1. hexagonal Ti₄AlC₂Te (#187): OFR2 formation energy per atom -0.79 eV atom⁻¹
2. MoNi3 (P63/mmc): PBEsol volume per atom 11.5 A^3/atom; vs measured: MoNi3 (Pmmn): volume 11.90 Å³/atom (diffraction)